Calculated properties

Ti4CSb2N (P-3m1) by PET-OMAD-S (machine-learned potential) (remark: without LO-TO splitting) -> highest zone-center phonon 598 cm-1
ordered In0.25Ga0.5Al0.25 (Pmmm) by DFT-PBEsol (remark: without LO-TO splitting) -> highest zone-center phonon 240 cm-1
Rb2AuCl (Cmcm), +2.4% strain along the [010] axis, no transverse cell relaxation by PET-OMAD-S (machine-learned potential) (remark: without LO-TO splitting) -> highest zone-center phonon 129 cm-1
PbMg2ZnSe4 (Pm), on the lattice of PbCd2ZnSe4 by DFT (r2SCAN) (remark: without LO-TO splitting) -> highest zone-center phonon 274 cm-1
Au3AgZn4 (R-3m), +1.12% shear strain between [0001] and [11-20] by DFT-PBEsol (remark: without LO-TO splitting) -> highest zone-center phonon 164 cm-1
tetracobalt nitride (Pm-3m), +2% strain along the [111] axis, no transverse cell relaxation by DFT-PBEsol (remark: without LO-TO splitting) -> highest zone-center phonon 632 cm-1
VAu2 (Immm) by PET-OMat-S (machine-learned potential) (remark: not the ground state; doubtful: it relaxed to a cell whose proportions differ from the given one's by over 8%; without LO-TO splitting) -> highest zone-center phonon 189 cm-1
Ag5Cu (P4/mmm) by hybrid DFT (HSE06) (remark: without LO-TO splitting) -> highest zone-center phonon 173 cm-1
YAuP2 (I-4m2) by DFT-PBEsol (remark: without LO-TO splitting) -> highest zone-center phonon 470 cm-1
Pt5Cu (P-62m) by PET-OMat-S (machine-learned potential) (remark: without LO-TO splitting) -> highest zone-center phonon 179 cm-1
Ti2Ir3Al (P4/mmm) by PET-OMat-S (machine-learned potential) (remark: without LO-TO splitting) -> highest zone-center phonon 360 cm-1
rock-salt GaTe (Fm-3m) by PET-OMAD-S (machine-learned potential) (remark: without LO-TO splitting) -> highest zone-center phonon 81 cm-1 [experiment: GaTe (C2/m): highest zone-centre phonon 284 cm⁻¹ (Raman scattering)]
GdGa3O6 (R3), uniaxial strain ∥ [0001]: +1.2% by DFT (r2SCAN) (remark: without LO-TO splitting) -> highest zone-center phonon 689 cm-1
Ag3TiAl4 (P4/mmm) by DFT-PBEsol (remark: without LO-TO splitting) -> highest zone-center phonon 297 cm-1
B6P2AsSb3 (P3m1), -2.4% biaxial strain in the (10-10) plane by optPBE-vdW (remark: without LO-TO splitting) -> highest zone-center phonon 766 cm-1
KDyTe2 (R-3m) by SevenNet-l3i5 (machine-learned potential) (remark: without LO-TO splitting) -> highest zone-center phonon 131 cm-1
gittinsite (CaZrSi2O7) by r2SCAN+D3(BJ) (remark: without LO-TO splitting) -> highest zone-center phonon 1045 cm-1
VGeO4 (I-4), -3% strain along the [001] axis, no transverse cell relaxation by hybrid DFT (HSE06) (remark: without LO-TO splitting) -> highest zone-center phonon 962 cm-1
Sn2GeS5Se (P3m1), on the lattice of Sn2PtS5Se by r2SCAN+rVV10 (remark: without LO-TO splitting) -> highest zone-center phonon 363 cm-1
LaPtGe3 (I4mm), uniaxial strain ∥ [001]: +1.5% by DFT (r2SCAN) (remark: without LO-TO splitting) -> highest zone-center phonon 228 cm-1
GaSF (R3m), 2 GPa by rVV10 (remark: without LO-TO splitting) -> highest zone-center phonon 594 cm-1
gallium vanadate (P2/c) by SevenNet-l3i5 (machine-learned potential) (remark: without LO-TO splitting) -> highest zone-center phonon 755 cm-1
Ga2Al2N3As (Pmm2) by hybrid DFT (HSE06) (remark: without LO-TO splitting) -> highest zone-center phonon 676 cm-1
Sc2TiGaO (P4/mmm) by SevenNet-0 (machine-learned potential) (remark: doubtful: it relaxed to a cell whose proportions differ from the given one's by over 8%; without LO-TO splitting) -> highest zone-center phonon 432 cm-1
InGa2AlP4 (P-42m), -0.5% biaxial strain in the (001) plane by DFT-PBEsol (remark: without LO-TO splitting) -> highest zone-center phonon 425 cm-1
AsPO2F6 (P-1), at 2 GPa by HSE06+D3(BJ) (remark: without LO-TO splitting) -> highest zone-center phonon 1231 cm-1
BaLaZnNbO6 (P1) by DFT-PBEsol (remark: without LO-TO splitting) -> highest zone-center phonon 741 cm-1
CsScCdBr6 (P312) by MACE-MPA-0 (machine-learned potential) (remark: without LO-TO splitting) -> highest zone-center phonon 244 cm-1
GeBiTe3 (R-3), +4.5% uniaxial strain along [1-100] by HSE06+D3(BJ) (remark: without LO-TO splitting) -> highest zone-center phonon 302 cm-1
LaAuGa6 (P4/mmm) by PET-OMat-S (machine-learned potential) (remark: without LO-TO splitting) -> highest zone-center phonon 241 cm-1
Pt3SSe3Te2 (P3m1) by rev-vdW-DF2 (remark: without LO-TO splitting) -> highest zone-center phonon 288 cm-1
Sr2Ca4TeSe5 (C2), under +1.12% shear between [100] and [010] by DFT-PBEsol (remark: without LO-TO splitting) -> highest zone-center phonon 227 cm-1